At the AM05 level, V₅Mo₃ [Cmmm, orthorhombic] shows a DOS within ~0.2 eV of EF of 1.061 states/eV per atom.

According to rVV10, ZrTeS4 [P2/m] (+5.4% shear strain between [100] and [010]) has an E(ε) − E(0) of 2.201 meV per atom and a shear component of the stress tensor of 0.529 GPa.

According to DFT (r2SCAN), Si₃Ge₇ [R3m, rhombohedral] (-2% biaxial strain in the (0001) plane) has a minimum optical phonon frequency ω_min at the Γ point (imaginary modes negative) of 51.90 cm-1.

At the DFT-PBEsol level, In₂SeBr₂Cl₂ [Fmmm, orthorhombic] shows a V/N of 30.8 Å^3/atom.

According to DFT-PBEsol, LuAlO₃ [R3c, rhombohedral] has a calculated direct band gap of 5.153 eV.

According to hybrid DFT (HSE06), In₃GaAsSb₃ [R3m, rhombohedral] has a formation enthalpy of -0.24 eV/atom.

According to rigid-ion Morse (force field), MgZnO₂ [P4̄m2, tetragonal] (at 3 GPa) has a V/N of 11.6 Å^3/atom.

At the DFT (r2SCAN) level, MgGeAs2 [Pna21] shows a formation enthalpy of -0.36 eV/atom.

According to hybrid DFT (HSE06), Rb₂Li₂TeSe [Imma, orthorhombic] (+2% uniaxial strain along [001]) has a V/N of 30.0 Å^3/atom.

According to DFT-PBEsol, Sr₂AlNbO₆ [Fm3̄m, cubic] (+1.6% uniaxial strain along [110]) has a static dielectric constant κ of 29.9. Measurements on unstrained Sr2AlNbO6 (Fm-3m) find a static permittivity of 25 (ceramic, microwave frequency).

According to RS-DDH, CsInSe₂ [C2/c, monoclinic] has a calculated Eg of 3.60 eV. Measurements on CsInSe2 (phase not stated) find a band gap of 2.81 eV.

According to PET-OMat-S+D3(BJ) (machine-learned potential), PtSSe [C2/m] (-1.2% biaxial strain in the (100) plane) has a minimum optical phonon frequency ω_min at the Γ point (imaginary modes negative) of 100.8 cm-1.

According to SevenNet-0 (machine-learned potential), Ru2NiAl3 [P-3m1] (+4.5% biaxial strain in the (0001) plane) has an E(ε) − E(0) of 45.88 meV per atom and an average in-plane stress (tensile positive) of 12.45 GPa.

According to OFR2, Ru₃Ir [P6₃/mmc, hexagonal] has a formation enthalpy of -0.05 eV/atom.

At the DFT (r2SCAN) level, Ga₂Al₃As₅ [Cm, monoclinic] (at 1 GPa) (remark: without LO-TO splitting) shows a highest-frequency Γ mode without LO–TO splitting of 377 cm-1.

According to SevenNet-0 (machine-learned potential), Ta₂Nb₄AsP₅ [Cm, monoclinic] has a V/N of 16.4 Å^3/atom.

At the MS0 level, Cd5HgZn2Se8 [P3m1] shows a calculated direct band gap of 0.496 eV.

At the DFT-PBEsol level, ZrNiAgAl [P-6m2] shows a minimum optical phonon frequency ω_min at the Γ point (imaginary modes negative) of 101.8 cm-1, a phonon-limited basal-plane resistivity at room temperature of 38.65 μΩ-cm, a c-axis electron-phonon resistivity at room temperature of 103.0 μΩ-cm, an EPC constant λ of 0.329 and a conduction-electron mean free path at room temperature of 4.835 nm.

According to r²SCAN+D3(BJ), CClN [Pmmn, orthorhombic] (at 6 GPa) (remark: without LO-TO splitting) has a highest-frequency Γ mode without LO–TO splitting of 2288 cm-1. Measurements on CClN (Pmmn) at ambient pressure find a highest zone-centre phonon of 2210 cm⁻¹ (polycrystal, 78 K, Raman).

According to HSEsol, Ca₂AuPd [Fm3̄m, cubic] (remark: doubtful) has an average Fermi velocity of 8.076 10⁵ m/s.

According to HSE06+D3(BJ), TaSn₃Se₈ [P2/m, monoclinic] has a V/N of 24.0 Å^3/atom.

According to r²SCAN+SOC, LaPtGe₂Si [I4mm, tetragonal] has a V/N of 19.6 Å^3/atom.

According to SevenNet-0 (machine-learned potential), Cu₂Sc₂SO₃ [Cm, monoclinic] has a bulk modulus K of 80 GPa.

According to hybrid DFT (HSE06), MnGa2Al6 [P-62m] has a calculated Eg of 0.00 eV.

At the DFT (r2SCAN) level, Hf₄Ni₄AlGaSb₂ [I4̄, tetragonal] (remark: doubtful) shows an electron band mass of 0.58 m0.

At the DFT (r2SCAN) level, K3TlF4 [Pm-3m] shows a V/N of 19.6 Å^3/atom.

At the MACE-MPA-0 (machine-learned potential) level, BaSrCa₂P₂O [I4mm, tetragonal] (+0.5% uniaxial strain along [001]) shows a V/N of 25.0 Å^3/atom.

According to DFT-PBEsol, Pt3Al [Pm-3m] (-1.2% biaxial strain in the (001) plane) has a calculated Eg of 0.00 eV.

According to TPSS, PdNiCuIn [I4̄m2, tetragonal] has a DOS within ~0.2 eV of EF of 0.329 states/eV per atom and an average Fermi velocity of 7.805 10⁵ m/s.

According to DFT (r2SCAN), KScSe₂ [R3̄m, rhombohedral] (on the lattice of KScS2) has a static dielectric constant κ of 11.7.

According to DFT-PBEsol, Ca3SnPb2Te6 [C2/m] has a hole effective mass mh* harmonically averaged over directions of 0.098 m0, a Voigt–Reuss–Hill shear modulus of 24.42 GPa, a Hill-averaged Young's modulus of 61.70 GPa, a highest zone-center phonon frequency of the computed cell of 160.8 cm-1, an excess enthalpy over a mechanical mixture of P4/mmm CaSnTe₂ and P4/mmm CaPbTe₂ of 0.233 meV per atom and a ν (Hill average) of 0.263.

At the DFT-PBEsol level, Mg₂Pd₂Zn [Immm, orthorhombic] shows a V/N of 16.9 Å^3/atom.